Computed values

RPBE+D3 run on Al2PAs (space group Cm) (remark: doubtful: it includes the strain energy of another functional's geometry) finished: heat of formation = -0.56 eV/atom
PBE run on thortveitite-type manganese(II) pyrovanadate, Fe-for-Mn substitution, 1 in 6 (remark: not the ground state; doubtful: the moment doesn't fit the electron count, so bands are partly filled on this k-mesh) finished: total magnetic moment per cell = 29.16 μ_B, largest single-site spin moment (m_max) = 3.823 μ_B
LDA run on PdCo3Ni3AgIn4 (space group Pm) finished: average DOS within approximately ±0.4 eV of the Fermi level = 1.044 states/eV per atom, spin polarization ratio near the Fermi energy = -38.68 %, largest single-site spin moment (m_max) = 1.350 μ_B
PBE run on K2TlLi3I3Br3 (space group Cm) (remark: doubtful: it includes the strain energy of another functional's geometry) finished: mixing enthalpy with respect to R3m TlLiIBr and R3m KLiIBr = -1.040 meV atom⁻¹
r²SCAN run on cubic indium(III) phosphide (space group F-43m), neutral interstitial In, 32-atom cell finished: maximum change in position of a host atom = 0.130 angstrom
r²SCAN run on Ba2Mn3As2O2 (space group I-4m2) finished: average DOS within approximately ±0.4 eV of the Fermi level = 0.200 states/eV per atom, largest single-site spin moment (m_max) = 3.706 μ_B
HSE06@PBE run on Ga8Se5S3, isolated sheet finished: computed bandgap = 3.07 eV
LDA run on HfPtSi2 (space group Pmc21), (010)-oriented surface, 20.4 Å film (remark: doubtful: it includes the strain energy of another functional's geometry) finished: γ_surf = 2.76 J/m^2
PBE0@PBE run on orthorhombic magnesium silicon nitride, (100)-oriented surface, 5.3 Å film finished: computed lowest direct band-gap energy E_dir = 4.264 eV [expt.: MgSiN2 (Pna21): smallest direct gap 6.35 eV (film, optical transmittance)]
PBE+D3(BJ) run on InGaNAs (space group R3m), C-for-N substitution, 1 in 7 finished: average DOS within approximately ±0.4 eV of the Fermi level = 0.125 states/eV per atom
PBE run on CoFe (space group Amm2) finished: lattice parameter a = 2.830 angstrom, b-axis length = 4.017 angstrom, unit-cell parameter c = 12.05 angstrom, density ρ = 8.350 g/cm³, ⟨dNN⟩ = 2.436 angstrom, closest atom–atom distance = 2.428 angstrom [expt.: CoFe (wairauite, Pm-3m): density 8.23 g/cm³ (calculated from X-ray cell)]
PBEsol run on InBGaAl2P5 (space group R3m) finished: heat of formation = -0.24 eV/atom
vdW-DF2 run on Ga4Se3S (space group P3m1), Hg-for-Ga substitution (site 6 of 8), 1 in 24 (remark: doubtful: it includes the strain energy of another functional's geometry) finished: substitution energy = 1.25 eV
PBE run on C (carbon), isolated sheet finished: lattice parameter a = 2.468 angstrom, geometric thickness (center to center of the outermost atoms) = 0.000 angstrom
PET-OMat-S (machine-learned potential) run on Ga2Al3As4Sb (space group R3m) finished: heat of formation = -0.35 eV/atom
LDA run on SnSi2C3 (space group Imm2) finished: cell volume per atom = 13.7 Å³ per atom